DFT results

Compound	Symmetry	Method	Remark	Theoretical E_g [eV]	experiment
cubic Cs6AuBiF2	Fm-3m	DFT-r2SCAN	-	0.17	-
Cs6GaBi3	P21/m	DFT-HSE06	-	0.68	-
TmScS3	Pnma	DFT-PBE	4f levels left out	1.74	-
tetragonal perovskite RbCaF3	-	DFT-HSE06	-	8.89	RbCaF3 (Pm-3m): band gap = 10.9 eV